First-principles data

When Cd2 K2 Sn1 Te4 in C2/m is calculated with PBEsol, the static dielectric constant ε0 is 24.9.
We ran PBEsol on Bi2 Cd1 Hf1 O6 in R3 (at the lattice parameters of MgBi2HfO6) and found that its static dielectric constant ε0 is 29.0.
We ran PBEsol on As1 B2 P1 in P-4m2 (remark: doubtful) and found that its static dielectric constant ε0 is 9.8.
We ran r2SCAN on AlO (aluminum(II) oxide) in Immm and found that its static dielectric constant ε0 is 8.7.
When Cl2 Hg1 O2 Sn1 Sr1 in Cm is calculated with r2SCAN, the static dielectric constant ε0 is 13.3.
When Ge2 Hf1 O8 Zr1 in I-4m2 is calculated with r2SCAN, the static dielectric constant ε0 is 14.1.
When N1 P1 S1 in P3_2 is calculated with r2SCAN+D4, the static dielectric constant ε0 is 10.1.
When half-Heusler YNiSb is calculated with PBEsol (remark: doubtful), the static dielectric constant ε0 is 21.1.
When Al1 Be1 Sc1 Se4 in I-4 is calculated with r2SCAN, the static dielectric constant ε0 is 8.7.
We ran r2SCAN on GaSnIO6 in P312 (remark: doubtful: two programs disagree under PBEsol) and found that its static dielectric constant ε0 is 48.4.
When Ag1 Ca1 O4 P1 in I-4 is calculated with r2SCAN, the static dielectric constant ε0 is 6.6.
When As2 Mg1 in I4_122 is calculated with PBEsol (remark: doubtful), the static dielectric constant ε0 is 16.2.
We ran PBEsol on Be1 Na1 P1 in P6_3/mmc and found that its static dielectric constant ε0 is 11.5.
When LaSeCl in Pnma is calculated with r2SCAN, the static dielectric constant ε0 is 18.5.
When O4 Pt1 Sn1 in Fdd2 is calculated with PBEsol (remark: doubtful), the static dielectric constant ε0 is 13.4.
When Cs3 Pd2 Rb1 Se3 Te1 in P1 is calculated with PBEsol (remark: doubtful), the static dielectric constant ε0 is 10.7.
When Al2 La2 S1 Se3 in Cm is calculated with PBEsol (remark: doubtful), the static dielectric constant ε0 is 21.5.
We ran r2SCAN on Cs3PS3 in R3m (-1.5% uniaxial strain along [1-100]) and found that its static dielectric constant ε0 is 8.7.
We ran r2SCAN on Bi2Se3 (bismuth triselenide) in P2_1/m (-4.5% (100) biaxial strain, out-of-plane dimension fixed) (remark: doubtful) and found that its static dielectric constant ε0 is 45.9. Experiment gives unstrained Bi2Se3 (rhombohedral layered (tetradymite type), R-3m) a static permittivity of 100 (single crystal, in the basal plane, 300 K, far-infrared reflectivity).
We ran PBEsol on Be1 Mg1 O4 Zn2 in I-42m and found that its static dielectric constant ε0 is 8.1.
When S1 Se3 Zn4 in Cm (-1% equibiaxial strain in (001)) is calculated with PBEsol, the static dielectric constant ε0 is 9.9.
We ran PBEsol on Ag1 O6 Y3 in P2/m (remark: doubtful) and found that its static dielectric constant ε0 is 19.5.
When B7NSb6 in R3 is calculated with PBEsol, the static dielectric constant ε0 is 13.8.
We ran r2SCAN on Ba4 Br1 I4 P1 in C2/m (+0.8% equibiaxial strain in (100)) and found that its static dielectric constant ε0 is 8.7.
We ran r2SCAN on BiInS3 in P21/m (+1.6% biaxial strain in the (010) plane) and found that its static dielectric constant ε0 is 45.9.
When CaBi2O4 in C2/m is calculated with PBEsol, the static dielectric constant ε0 is 27.0.
When Ca1 Se2 Sn1 in R-3m is calculated with PBEsol (remark: doubtful), the static dielectric constant ε0 is 34.2.
We ran r2SCAN on At1 Ba2 O6 Rb1 in R-3 and found that its static dielectric constant ε0 is 12.0.
When Ca2 Ga4 S3 Se5 in P1 is calculated with r2SCAN, the static dielectric constant ε0 is 11.9.
We ran r2SCAN on Al3 Ga1 O4 in P1 (uniaxial strain ε = -1.2% along [001]) and found that its static dielectric constant ε0 is 6.7.
When half-Heusler HfIrSb is calculated with PBEsol (remark: doubtful), the static dielectric constant ε0 is 21.4.
We ran PBEsol on CdBeSSe in Pmn21 (+2.4% biaxial strain in the (001) plane) and found that its static dielectric constant ε0 is 9.7.